* trigonal ScGaAl₂O₆ (scandium gallium aluminum oxide) [P3̄m1]: MACE-MPA-0 (machine-learned potential) K_0 193 GPa
* tetragonal FePtNi₂ intermetallic [P4mm]: WC electronic DOS in a window of about ±0.2 eV centered on the Fermi energy 1.200 states/eV per atom, ⟨v_F⟩ 2.872 10⁵ m/s, DOS spin polarization near E_F -66.00 %, largest atomic spin magnetic moment 2.839 μB
* trigonal Cd₅HgS₃Te₃ [P3m1]: r2SCAN volume per atom 30 A^3/atom
* wurtzite AlSb: PBEsol Voigt–Reuss–Hill shear modulus 28.02 GPa, polycrystalline Young's modulus (Hill) 71.63 GPa, elastic stiffness coefficient c11 95.09 GPa, elastic stiffness coefficient c12 37.41 GPa, elastic stiffness coefficient c13 27.30 GPa [experiment: AlSb (F-43m): shear modulus = 32.5 GPa (isotropic average); AlSb (zincblende, F-43m): Young's modulus = 79.4 GPa (isotropic polycrystal average)]
* monoclinic ordered Ge₀.₂₅Si₀.₇₅O₂ [C2/m]: HSE06@PBE computed minimum direct energy gap 5.542 eV
* LaAl3C3 [P63/mmc]: PET-MAD-S 1.6 (machine-learned potential) volume per atom 13 A^3/atom
* body-centered cubic Ag: MACE-MPA-0 (machine-learned potential) volume per atom 18 A^3/atom [experiment: Ag (Fm-3m): volume = 16.87 Å³/atom (diffraction)]
* tetragonal LaTaTe (lanthanum tantalum telluride) [P4/nmm], at a pressure of 4 GPa: PBE electronic DOS in a window of about ±0.2 eV centered on the Fermi energy 1.510 states/eV per atom
* rhombohedral KBiO₂ (potassium bismuth oxide) [R3̄m]: PBE+D3(BJ) harmonic average of the effective mass of holes over crystal directions 2.103 mₑ, Voigt–Reuss–Hill shear modulus 40.17 GPa, polycrystalline Young's modulus (Hill) 101.5 GPa, elastic stiffness coefficient c11 140.8 GPa, elastic stiffness coefficient c12 47.12 GPa
* Hf3TiN4 [C2/m], +1.5% biaxial strain in the (010) plane, other dimensions held: PBE average nearest-neighbour interatomic distance 2.244 angstrom, shortest Hf nearest-neighbour distance 2.238 angstrom, maximum first-shell bond length around hafnium 2.332 angstrom
* orthorhombic NiCu₃ intermetallic [Pmmm], (001) biaxial strain, ε = -2.4%: PBE electronic DOS in a window of about ±0.2 eV centered on the Fermi energy 0.502 states/eV per atom, ⟨v_F⟩ 5.055 10⁵ m/s, total energy per atom referenced to zero strain 10.89 meV/atom, mean in-plane stress σ_∥ (positive = tensile) -6.280 GPa
* WCrO₆ (tungsten chromium oxide), 2D sheet, biaxially strained in plane by +2%: PBEsol (remark: doubtful) electron affinity (EA) 8.1 eV
* trigonal PbHfNSb [P3m1]: LAK computed bandgap 0.0 eV
* monoclinic TaVNb₂O₁₀ (tantalum vanadium niobium oxide) [Cm], at a pressure of 10 GPa: HSE06 computed minimum direct energy gap 2.947 eV
* MoVC2 [P-3m1]: PBEsol lattice parameter a 2.869 angstrom, lattice constant c 5.458 angstrom, density 7.296 g/cm^3, average nearest-neighbour interatomic distance 2.128 angstrom
* tetragonal ordered Al₀.₂Ga₀.₈ [P4/nbm]: WC electronic DOS in a window of about ±0.2 eV centered on the Fermi energy 0.399 states/eV per atom
* orthorhombic LiPt₄Au₂Cd intermetallic [Pmmm]: PBEsol electronic DOS in a window of about ±0.2 eV centered on the Fermi energy 0.498 states/eV per atom
* monoclinic RuIrSe₄ (ruthenium iridium selenide) [P2/m]: rVV10 volume per atom 21 A^3/atom
* trigonal ordered Mg₀.₅Zn₀.₅O [P3m1], (0001) biaxial strain, ε = +3%: PBEsol (remark: doubtful) harmonic average of the effective mass of holes over crystal directions 0.693 mₑ
* cubic Sb [Pm3̄m]: LDA volume per atom 28 A^3/atom [experiment: volume = 31.55 Å³/atom (diffraction)]
* Li2NbOsO6 [R-3]: PBEsol net magnetic moment μ 0.2 Bohr magnetons per atom
* orthorhombic TaMo₆ intermetallic [Fmmm]: PET-MAD-S 1.6 (machine-learned potential) heat of formation 0.0 eV/atom
* wurtzite GaP [P63mc], +2.4% uniaxial strain along [11-20]: r²SCAN+D4 CBM effective mass 0.33 mₑ [experiment: GaP (F-43m): electron mass = 0.25 m_e (n-type, cyclotron mass, B along [100], pulsed-field cyclotron resonance)]
* Pb5C4Ge [R3m]: r²SCAN+rVV10 heat of formation 1.2 eV/atom